Co2ZnGe [Fm-3m, cubic]; DFT-PBEsol; a: 5.659 angstrom; ρ: 9.377 g/cc; average nearest-neighbor distance: 2.451 angstrom [measured: a = 5.74 Å (MnCu2Al type)]
Rh2O3(II)-type In2O3; DFT-PBE; a: 8.081 angstrom; b-axis lattice constant: 5.589 angstrom; lattice parameter c: 5.681 angstrom; ρ: 7.187 g/cc; average nearest-neighbor distance: 2.169 angstrom; min. NN distance for In: 2.163 angstrom [measured: a = 7.929, b = 5.482, c = 5.59 Å (powder, on the paper's own axes); In2O3 (Ia-3): density = 7.08 g/cm³ (298 K)]
ordered SnSe1.5S0.5 [Cm, monoclinic]; PBE+D3(BJ); a: 13.61 angstrom; b-axis lattice constant: 3.799 angstrom; lattice parameter c: 6.572 angstrom; ρ: 5.641 g/cc; average nearest-neighbor distance: 2.665 angstrom; angle β between the conventional lattice vectors a and c: 118.7 °
GeBi3SbTe7 [P3m1, trigonal], -3% (0001) biaxial strain; rev-vdW-DF2; a: 4.236 angstrom; lattice parameter c: 24.65 angstrom; ρ: 7.430 g/cc; average nearest-neighbor distance: 3.039 angstrom; shortest Ge nearest-neighbour distance: 2.973 angstrom; longest Ge bond length in the first coordination shell: 2.980 angstrom
K3GdAs2S8 [C2/c, monoclinic]; PBE+U; a: 10.54 angstrom; b-axis lattice constant: 19.42 angstrom; lattice parameter c: 9.102 angstrom; angle β between the conventional lattice vectors a and c: 117.9 °
ordered W0.5Mo0.5O3 [P4mm, tetragonal], +2% (001) biaxial strain; DFT (r2SCAN); a: 5.401 angstrom; ρ: 5.425 g/cc; longest Mo bond length in the first coordination shell: 1.923 angstrom
ordered In0.25Ga0.75S [P3m1, trigonal]; r2SCAN+D3(BJ); a: 3.642 angstrom; lattice parameter c: 15.76 angstrom; ρ: 4.147 g/cc; average nearest-neighbor distance: 2.377 angstrom; shortest Ga nearest-neighbour distance: 2.344 angstrom; longest Ga bond length in the first coordination shell: 2.613 angstrom
BaSnO2S [P4/mmm, tetragonal], external pressure of 5 GPa; DFT-PBE; a: 4.221 angstrom; lattice parameter c: 4.944 angstrom; ρ: 6.035 g/cc; average nearest-neighbor distance: 2.357 angstrom; shortest O nearest-neighbour distance: 2.110 angstrom; longest O bond length in the first coordination shell: 2.110 angstrom
CoNiAl2 [P4/mmm, tetragonal], external pressure of 6 GPa; DFT-PBEsol; a: 2.794 angstrom; lattice parameter c: 5.712 angstrom; ρ: 6.389 g/cc; average nearest-neighbor distance: 2.432 angstrom; shortest Ni nearest-neighbour distance: 2.450 angstrom; longest Ni bond length in the first coordination shell: 2.450 angstrom
CuO [Fm-3m, cubic]; rev-vdW-DF2; a: 4.215 angstrom; ρ: 7.054 g/cc; average nearest-neighbor distance: 2.108 angstrom; min. NN distance for Cu: 2.108 angstrom [measured: CuO (tenorite, C2/c): density = 6.509 g/cm³ (299 K, X-ray density)]
WTi3S3Se5 [Pm, monoclinic], +2.25% (001) biaxial strain; PBE+D3(BJ); a: 5.958 angstrom; b-axis lattice constant: 3.411 angstrom; lattice parameter c: 11.99 angstrom; ρ: 5.580 g/cc; average nearest-neighbor distance: 2.470 angstrom; shortest S nearest-neighbour distance: 2.398 angstrom
ordered Cd0.5Hg0.5S [P3m1, trigonal]; DFT-PBEsol; a: 4.145 angstrom; lattice parameter c: 13.52 angstrom; ρ: 6.229 g/cc; average nearest-neighbor distance: 2.534 angstrom
ordered Ge0.75Sn0.25 [P-3m1, trigonal], +1.6% (0001) biaxial strain; DFT-PBEsol; a: 4.228 angstrom; lattice parameter c: 13.58 angstrom; ρ: 5.317 g/cc; average nearest-neighbor distance: 2.511 angstrom; shortest Sn nearest-neighbour distance: 2.614 angstrom; longest Sn bond length in the first coordination shell: 2.814 angstrom
ZrCS [C2/m, monoclinic]; DFT-PBE; a: 8.024 angstrom; b-axis lattice constant: 3.580 angstrom; lattice parameter c: 6.753 angstrom; ρ: 4.946 g/cc; average nearest-neighbor distance: 1.919 angstrom; angle β between the conventional lattice vectors a and c: 110.5 °
ordered Hf0.75Zr0.25O2 [Amm2, orthorhombic], +1.5% (001) biaxial strain; DFT-PBE; a: 3.652 angstrom; b-axis lattice constant: 7.301 angstrom; lattice parameter c: 10.43 angstrom; ρ: 9.018 g/cc; average nearest-neighbor distance: 2.081 angstrom; shortest O nearest-neighbour distance: 2.076 angstrom
SnGeSi2O8 [P3], at 4 GPa; DFT (r2SCAN); a: 5.005 angstrom; lattice parameter c: 9.164 angstrom; ρ: 3.137 g/cc; average nearest-neighbor distance: 1.667 angstrom; shortest Sn nearest-neighbour distance: 1.892 angstrom; longest Sn bond length in the first coordination shell: 1.931 angstrom
WMo5C6 [Amm2, orthorhombic], uniaxial strain ε = -1.5% along [001]; DFT-PBEsol; a: 5.632 angstrom; b-axis lattice constant: 2.912 angstrom; lattice parameter c: 14.80 angstrom; ρ: 10.06 g/cc; average nearest-neighbor distance: 2.172 angstrom; shortest Mo nearest-neighbour distance: 2.170 angstrom
ordered BiSbSe1.5Te1.5 [Cm, monoclinic]; PBE+D3(BJ); a: 19.70 angstrom; b-axis lattice constant: 4.198 angstrom; lattice parameter c: 7.275 angstrom; ρ: 7.131 g/cc; average nearest-neighbor distance: 2.916 angstrom; angle β between the conventional lattice vectors a and c: 97.46 °
Fe2MoO6 [P4_2/mnm, tetragonal]; PBE+U; a: 4.678 angstrom; lattice parameter c: 9.037 angstrom
ZnGeN2 [P21/c], +1.5% biaxial strain in the (001) plane; DFT-PBEsol; a: 5.565 angstrom; b-axis lattice constant: 6.478 angstrom; lattice parameter c: 5.427 angstrom; ρ: 5.638 g/cc; average nearest-neighbor distance: 1.905 angstrom; shortest Zn nearest-neighbour distance: 1.992 angstrom
ordered Hf0.5Zr0.25Ti0.25O2 [Pm, monoclinic], -3% (001) biaxial strain; DFT-PBEsol; a: 5.534 angstrom; b-axis lattice constant: 3.294 angstrom; lattice parameter c: 7.499 angstrom; ρ: 8.004 g/cc; average nearest-neighbor distance: 2.031 angstrom; shortest Hf nearest-neighbour distance: 2.048 angstrom
GeSi5 [P3m1, trigonal]; DFT-PBEsol; a: 3.875 angstrom; lattice parameter c: 9.484 angstrom; ρ: 2.869 g/cc; average nearest-neighbor distance: 2.361 angstrom
Sr2Mn2Ni5F18 [P-1, triclinic]; PBE+U; a: 6.880 angstrom; b-axis lattice constant: 7.357 angstrom; lattice parameter c: 7.652 angstrom
ordered In0.4Ga0.6N [R3m, rhombohedral]; DFT (r2SCAN); a: 3.322 angstrom; lattice parameter c: 41.07 angstrom; ρ: 6.459 g/cc; average nearest-neighbor distance: 1.995 angstrom; shortest Ga nearest-neighbour distance: 1.922 angstrom; longest Ga bond length in the first coordination shell: 2.014 angstrom
LaThW2B8 [Amm2], -0.75% biaxial strain in the (001) plane; DFT (r2SCAN); a: 3.719 angstrom; b-axis lattice constant: 7.501 angstrom; lattice parameter c: 9.755 angstrom; ρ: 10.07 g/cc; average nearest-neighbor distance: 2.055 angstrom; shortest B nearest-neighbour distance: 1.743 angstrom
tausonite (SrTiO3), +1% (111) biaxial strain; DFT-PBE; a: 3.960 angstrom; ρ: 4.908 g/cc; average nearest-neighbor distance: 2.141 angstrom; shortest Ti nearest-neighbour distance: 1.980 angstrom; longest Ti bond length in the first coordination shell: 1.980 angstrom; strain perpendicular to the (111) plane: -0.594 % [measured: unstrained SrTiO3 (Pm-3m): density = 5.13 g/cm³ (synthetic); unstrained SrTiO3 (cubic perovskite, Pm-3m): a = 3.91 Å]
Lu2MnCrC4 [Pmmn]; DFT-PBE; a: 3.369 angstrom; b-axis lattice constant: 9.222 angstrom; lattice parameter c: 5.799 angstrom
HfCoNiSi2 [I-4m2, tetragonal], -0.8% (001) biaxial strain; DFT (r2SCAN); a: 3.659 angstrom; lattice parameter c: 9.746 angstrom; ρ: 8.968 g/cc; average nearest-neighbor distance: 2.355 angstrom; shortest Si nearest-neighbour distance: 2.237 angstrom; longest Si bond length in the first coordination shell: 2.300 angstrom
LuNiFeO4 [R3m]; DFT-PBE; a: 3.419 angstrom; lattice parameter c: 24.50 angstrom; ρ: 7.101 g/cc; average nearest-neighbor distance: 1.965 angstrom; shortest Ni nearest-neighbour distance: 1.968 angstrom; longest Ni bond length in the first coordination shell: 2.204 angstrom
Sn2PbSi5 [Pm, monoclinic], +1.2% (001) biaxial strain; DFT-PBE; a: 6.049 angstrom; b-axis lattice constant: 4.252 angstrom; lattice parameter c: 8.333 angstrom; ρ: 4.533 g/cc; average nearest-neighbor distance: 2.475 angstrom; shortest Pb nearest-neighbour distance: 2.675 angstrom
Ag2S [Cmcm], -0.8% biaxial strain in the (001) plane; DFT-PBEsol; a: 4.615 angstrom; b-axis lattice constant: 6.890 angstrom; lattice parameter c: 7.301 angstrom; ρ: 7.090 g/cc; average nearest-neighbor distance: 2.416 angstrom; shortest S nearest-neighbour distance: 2.397 angstrom [measured: unstrained Ag2S (acanthite (Ag2S III, monoclinic), P21/c): density = 7.248 g/cm³ (298 K, X-ray diffraction)]
TiWAl6 [P4/mmm, tetragonal], -1.6% (001) biaxial strain; DFT-PBE; a: 3.759 angstrom; lattice parameter c: 8.516 angstrom; ρ: 5.432 g/cc; average nearest-neighbor distance: 2.658 angstrom; shortest Ti nearest-neighbour distance: 2.658 angstrom; longest Ti bond length in the first coordination shell: 2.833 angstrom